Calculated properties

* tetragonal Cd1 Se1 (space group P4_2/mnm): DFT-LDA atomic volume 28.3 Å3/atom; vs experiment: Cd1 Se1 (P63mc): volume 28.05 Å³/atom (diffraction)
* MgHg2Zn2S5 (space group Imm2): r2SCAN meta-GGA atomic volume 22.6 Å3/atom
* orthorhombic Cd1 Hg2 S1 Te3 Zn1 (space group Amm2): vdW-DF2 atomic volume 35.3 Å3/atom
* tetragonal Al1 B1 Ga2 Sb4 (space group P-42m): GGA-PBEsol atomic volume 25.7 Å3/atom
* tetragonal Au2 Cu1 Si1 (space group P4/mmm): r2SCAN meta-GGA atomic volume 15.4 Å3/atom
* Au3In (space group Pm-3m): SevenNet-0 (machine-learned potential) atomic volume 19.1 Å3/atom; vs experiment: Au3In (Pmmn): volume 17.98 Å³/atom (diffraction)
* Bi2S2Se (space group R-3m), +0.8% uniaxial strain along [1-100]: rev-vdW-DF2 atomic volume 27.6 Å3/atom
* cubic Cu1 Pt1 Sc1 Zn1 (space group F-43m): MACE-MPA-0 (machine-learned potential) atomic volume 15.7 Å3/atom
* triclinic Ag2 Hg2 P2 S3 Se5 (space group P1): GGA-PBEsol atomic volume 23.0 Å3/atom
* CsZnAlF6 (space group P312): r2SCAN+SOC atomic volume 16.9 Å3/atom
* monoclinic Cd1 Hg1 Te2 (space group Cm): r2SCAN-L atomic volume 36.0 Å3/atom
* Ga2AlAsSb2 (space group P3m1): LAK atomic volume 28.5 Å3/atom